Simulation summary

In experiments on Rh3Hf (Pm-3m), a = 3.911 Å (Cu3Au type).
Q: What does SCAN give for Cu3Au-type Rh3Hf?
A: The a-axis length is 3.892 angstrom.

Measurements on CuDyGe (P63mc) find a = 4.231, c = 7.179 Å (polycrystal, 300 K, powder XRD).
Task: estimate the AM05 result for CuDyGe [P6_3mc, No. 186].
Answer: a-axis length 4.213 angstrom and lattice constant c 7.060 angstrom

As measured, Ti3SiC2 (P63/mmc) has a = 3.07, c = 17.67 Å.
Q: What does SCAN give for Ti3SiC2 MAX phase?
A: The a-axis length is 3.060 angstrom and the lattice constant c is 17.654 angstrom.

As measured, La10OSe14 (I41/acd) has a = 15.888, c = 21.014 Å (153 K, diffraction).
Q: What does optB86b-vdW give for La10OSe14 [I4_1/acd, No. 142]?
A: The a-axis length is 15.887 angstrom and the lattice constant c is 20.983 angstrom.

In the lab, SnTiCo2 (Fm-3m) shows a = 6.077 Å (Heusler).
Task: estimate the PBEsol result for Heusler SnTiCo2.
Answer: a-axis length 6.007 angstrom

When AuAgTe4 (P2/c) is measured, b = 4.478 Å (X-ray structure refinement, on the paper's own axes).
Q: What does r²SCAN give for AuAgTe4 [P2/c, No. 13]?
A: The a-axis length is 9.002 angstrom, the b is 4.615 angstrom, the lattice constant c is 10.250 angstrom and the unit cell parameter beta is 123.90 deg.

In the lab, ZrCuCsS3 (Cmcm) shows a = 3.781 Å (single crystal, 293 K, single-crystal X-ray diffraction, on the paper's own axes).
Q: What does vdW-DF3-opt2 give for ZrCuCsS3 [Cmcm, No. 63]?
A: The a-axis length is 3.760 angstrom, the b is 15.238 angstrom and the lattice constant c is 9.789 angstrom.

Experiment gives Ru4PrP12 (Im-3) a = 8.052 Å (filled skutterudite).
Q: What does r²SCAN+D3 give for filled skutterudite Ru4PrP12?
A: The a-axis length is 8.041 angstrom.

Experiment gives YbKSiS4 (P21) a = 6.316, b = 6.557, c = 8.571 Å (single crystal, 298 K, single-crystal X-ray diffraction, on the paper's own axes).
Task: estimate the PBEsol result for YbKSiS4 [P2_1, No. 4].
Answer: a-axis length 6.358 angstrom, b 6.426 angstrom, lattice constant c 8.575 angstrom and unit cell parameter beta 107.84 deg

Experiment gives PbRh (P6/mmm) a = 5.678, c = 4.428 Å (CoSn type, X-ray diffraction).
Task: estimate the r²SCAN+D3 result for CoSn-type PbRh.
Answer: a-axis length 5.677 angstrom and lattice constant c 4.436 angstrom

Experimentally, Ti2LiO4 (Fd-3m) has a = 8.391 Å (diffraction).
Task: estimate the r²SCAN result for spinel Ti2LiO4 [Fd-3m, No. 227].
Answer: a-axis length 8.388 angstrom

In the lab, Bi4Ge3O12 (I-43d) shows a = 10.527 Å (eulytite type).
Q: What does r²SCAN+rVV10 give for Bi4Ge3O12 [I-43d, No. 220]?
A: The a-axis length is 10.467 angstrom.

As measured, LaOs4Sb12 (Im-3) has a = 9.303 Å (X-ray diffraction).
Q: What does vdW-DF-cx give for LaOs4Sb12 [Im-3]?
A: The a-axis length is 9.332 angstrom.

In the lab, Ga2S3 (Cc) shows a = 11.127, b = 6.412, c = 7.038 Å (monoclinic alpha'-Ga2S3, 300 K, powder XRD, on the paper's own axes).
Task: estimate the RPBE result for monoclinic Ga2S3.
Answer: a-axis length 11.729 angstrom, b 6.690 angstrom, lattice constant c 7.220 angstrom and unit cell parameter beta 121.12 deg

When Ti2Na2As2O (I4/mmm) is measured, a = 4.081, c = 15.331 Å (anti-K2NiF4 type, 310 K, powder neutron diffraction).
Q: What does HSEsol give for Ti2Na2As2O [I4/mmm, No. 139]?
A: The a-axis length is 4.022 angstrom and the lattice constant c is 15.155 angstrom.

When InN (P63mc) is measured, a = 3.544, c = 5.718 Å (wurtzite).
Q: What does r²SCAN0 give for wurtzite InN?
A: The a-axis length is 3.522 angstrom and the lattice constant c is 5.671 angstrom.

Task: estimate the B3LYP result for In(OH)3 [R-3].
Answer: a-axis length 11.466 angstrom and lattice constant c 6.947 angstrom

When Gd2O3 (Ia-3) is measured, a = 10.813 Å.
Task: estimate the vdW-DF-cx result for Gd2O3 [Ia-3, No. 206].
Answer: a-axis length 10.758 angstrom

Measurements on LaAlO3 (R-3c) find a = 3.79 Å (rhombohedrally distorted perovskite, pseudo-cubic cell).
Q: What does BLYP give for rhombohedral LaAlO3 [R-3c]?
A: The a-axis length is 5.468 angstrom and the lattice constant c is 13.325 angstrom.

In experiments on AuTi3 (Pm-3n), a = 5.096 Å (A15, X-ray diffraction).
Q: What does optB88-vdW give for A15 AuTi3?
A: The a-axis length is 5.089 angstrom.

Experimentally, CsAg5Te3 (P42/mnm) has a = 14.67, c = 4.6 Å.
Task: estimate the vdW-DF2 result for CsAg5Te3 [P42/mnm].
Answer: a-axis length 15.397 angstrom and lattice constant c 4.872 angstrom

Experimentally, CoTi (Pm-3m) has a = 2.992 Å (X-ray diffraction).
Task: estimate the r²SCAN result for CsCl-type CoTi.
Answer: a-axis length 2.994 angstrom

When BiVO4 (I41/a) is measured, a = 5.147, c = 11.722 Å (tetragonal scheelite type).
Task: estimate the r²SCAN+D3 result for tetragonal scheelite BiVO4 [I41/a].
Answer: a-axis length 5.108 angstrom and lattice constant c 11.567 angstrom

In the lab, Cd2GeO4 (Pnma) shows a = 11.12, b = 6.57, c = 5.19 Å (diffraction, on the paper's own axes).
Task: estimate the PBE0 result for olivine-type Cd2GeO4 [Pnma].
Answer: a-axis length 11.221 angstrom, b 6.599 angstrom and lattice constant c 5.215 angstrom